Computed values

According to r2SCAN, the Al_Si defect in Zr5C3Si2 (C2/m) (1 in every 6 substituted) has a density of states N(E) averaged over approximately EF ± 0.4 eV of 0.287 states/eV per atom.
According to rev-vdW-DF2, MnPS3 (C2/m) (remark: not the ground state) has a maximum local spin moment of 4.210 Bohr magnetons. Experiment gives it an ordered moment of 4.43 μB (monoclinic layered, antiferromagnetic, for Mn, neutron powder diffraction).
At the PBE level, the Vac_Cu⁰ defect (site 1 of 3) in SnCuO2 (Pm) (24-atom host supercell, chemical potentials taken from the elemental phases) shows a formation energy of 0.87 eV.
According to PBEsol, the (0001) surface plane of corundum-type In2O3 (d_slab = 4.9 Å) (remark: doubtful: it includes the strain energy of another functional's geometry) has a surface energy per unit area of 1.16 J/m2.
According to PBE, the (001) surface of high-temperature clinoenstatite (MgSiO3) (C2/c) (7.4 Å film) has an ionization potential (IP) of 5.85 eV.
At the PBEsol level, a (10-10) film of Hf (about 11 Å thick, with Zr for the outermost Hf) shows a calculated bandgap of 0.00 eV.
According to PBEsol, Ba2Fe4P3Br3 (Amm2) has a density of states N(E) averaged over approximately EF ± 0.4 eV of 0.654 states/eV per atom, a spin polarisation of the electronic states near the Fermi level of -28.71 % and a maximum local spin moment of 2.414 Bohr magnetons.
According to PBE, the (001) surface plane of delta-HfN (d_slab = 11.3 Å) has a density of states N(E) averaged over approximately EF ± 0.2 eV of 0.308 states/eV per atom.
At the LAK level, a neutral Si vacancy (next to 4 Hf and 4 Si) in C49 HfSi2 (Cmcm) (30-atom cell) shows a density of states N(E) averaged over approximately EF ± 0.4 eV of 0.227 states/eV per atom.
According to PBE, the (010) surface plane of InAl4As4Sb (Imm2) (d_slab = 8.2 Å) has an ionization potential (IP) of 4.85 eV.
According to PET-OMat-S (machine-learned potential), Zr3CN (R3c) has an enthalpy of formation of -1.10 eV per atom.
At the LDA level, HfTiN2Br2 (P2_1/m) (remark: doubtful: it includes the strain energy of another functional's geometry) shows an enthalpy of formation of -1.87 eV per atom.